| Compound | Symmetry | System | Method | Result | measured |
|---|---|---|---|---|---|
| CoNiTi2O6 | R3, rhombohedral | - | MACE-MPA-0 (machine-learned potential) | stiffness matrix element C44 64.52 GPa | - |
| Mn3Te4 | R-3m, rhombohedral | - | r2SCAN+rVV10 | net magnetization 1.04 μB/atom | - |
| NiAgSi4 | P4/mmm, tetragonal | at 6 GPa | DFT-PBE | cell length a 3.722 Å; length of lattice vector c 6.579 Å; ρ 5.082 g/cm³; ⟨d_NN⟩ 2.389 Å; mean bond length between the Ag site and its 8 nearest neighbours 2.640 Å | - |
| YTaO4 (yttrium orthotantalate) | I-4m2, tetragonal | - | rev-vdW-DF2 | theoretical min. direct gap 3.125 eV | YTaO4 (C2/c): optical gap 5.0 eV (single crystal, absorption edge from Tauc plots of polarized transmittance) |
| Zr4CdAlC2 | P-6m2 | - | DFT-PBE | cell length a 3.321 Å; length of lattice vector c 14.96 Å; ρ 6.139 g/cm³; ⟨d_NN⟩ 2.502 Å; min. Cd–1NN distance 3.220 Å; distance from Cd to its farthest first-shell neighbor 3.321 Å | - |
| CuAu-ordered GaAlAs2 | - | - | GFN1-xTB (tight binding) | average volume per atom 22.8 Å³ per atom | - |
| AlB3N4 | R3m | - | PBE+D3 | directional harmonic mean hole mass ⟨1/m_h*⟩⁻¹ 0.916 m_e | - |
| FeCoPd | P3m1, trigonal | - | DFT-PBEsol | net magnetization 1.55 μB/atom | - |